Simulation summary

Within PBEsol, FeHfMnRh [P4/nmm, #129] is found to have a theoretical density of 11.54 g cm⁻³ and a mean distance to the closest neighbouring atom of 2.605 angstrom. Within r2SCAN, C3Ti2V2 [R-3m, #166] is found to have a theoretical density of 5.205 g cm⁻³, a mean distance to the closest neighbouring atom of 2.061 angstrom, a cell parameter a of 3.016 angstrom, a c lattice constant of 28.39 angstrom and a ⟨d⟩ from the V site to its 6 NNs of 2.107 angstrom. Nb3SSe7Ti [P3m1, #156] was studied in r2SCAN+D3(BJ), where its theoretical density equals 5.857 g cm⁻³, its mean distance to the closest neighbouring atom equals 2.564 angstrom, its cell parameter a equals 3.483 angstrom, its c lattice constant equals 24.60 angstrom and its ⟨d⟩ from the Nb site to its 6 NNs equals 2.581 angstrom. Ba3Hf2O9Zr [P4/mmm, #123] (at 3 GPa) was studied in r2SCAN, where its theoretical density equals 7.752 g cm⁻³, its mean distance to the closest neighbouring atom equals 2.244 angstrom and its ⟨d⟩ from the Hf site to its 6 NNs equals 2.073 angstrom. Rb5RhTeO2 [P4/mmm] was studied in r2SCAN, where its theoretical density equals 3.747 g cm⁻³, its mean distance to the closest neighbouring atom equals 2.639 angstrom, its cell parameter a equals 5.706 angstrom, its c lattice constant equals 9.391 angstrom and its ⟨d⟩ from the Te site to its 12 NNs equals 3.901 angstrom. Ag2AlBiSe4 [C2/m, #12] was studied in r2SCAN, where its theoretical density equals 7.106 g cm⁻³, its mean distance to the closest neighbouring atom equals 2.719 angstrom, its cell parameter a equals 13.38 angstrom, its unit-cell parameter b equals 3.921 angstrom, its c lattice constant equals 6.970 angstrom and its lattice angle β of the conventional cell equals 101.2 degrees. Within r2SCAN, double perovskite Ba2O6WZn is found to have a theoretical density of 7.640 g cm⁻³, a mean distance to the closest neighbouring atom of 2.143 angstrom, a cell parameter a of 8.138 angstrom and a ⟨d⟩ from the Ba site to its 12 NNs of 2.879 angstrom. Experimentally, it has a = 8.116 Å. Within r2SCAN+rVV10, CrF6 [R-3, #148] (-0.75% biaxial strain in the (11-20) plane) is found to have a theoretical density of 3.407 g cm⁻³, a mean distance to the closest neighbouring atom of 1.738 angstrom, a minimum first-shell coordination distance d_min of Cr of 1.738 angstrom, a maximum first-shell Cr–neighbour separation r_max of 1.739 angstrom and a strain along the (11-20) plane normal of 0.385 %. BiI [Pm-3m, #221] was studied in r2SCAN+D3(BJ), where its theoretical density equals 8.659 g cm⁻³, its mean distance to the closest neighbouring atom equals 3.472 angstrom, its cell parameter a equals 4.009 angstrom and its minimum Bi–neighbor distance d_min equals 3.472 angstrom. Within HSE06, CaSiBr6 [R-3] is found to have a theoretical density of 3.877 g cm⁻³, a mean distance to the closest neighbouring atom of 2.474 angstrom, a cell parameter a of 6.678 angstrom, a c lattice constant of 18.22 angstrom and an average distance from the Br site to the atoms in its nearest-neighbour shell of 2.404 angstrom. Co5Fe3MnPd [Pmm2, #25] was studied in PBEsol (remark: doubtful), where its theoretical density equals 9.391 g cm⁻³, its mean distance to the closest neighbouring atom equals 2.446 angstrom, its cell parameter a equals 2.521 angstrom, its unit-cell parameter b equals 3.420 angstrom, its c lattice constant equals 12.79 angstrom and its ⟨d⟩ from the Co site to its 12 NNs equals 2.500 angstrom. Within r2SCAN, Ba2Mg2As2O [I4/mmm] is found to have a theoretical density of 4.909 g cm⁻³, a mean distance to the closest neighbouring atom of 2.563 angstrom, a cell parameter a of 4.425 angstrom, a c lattice constant of 16.90 angstrom and a ⟨d⟩ from the Mg site to its 2 NNs of 2.213 angstrom.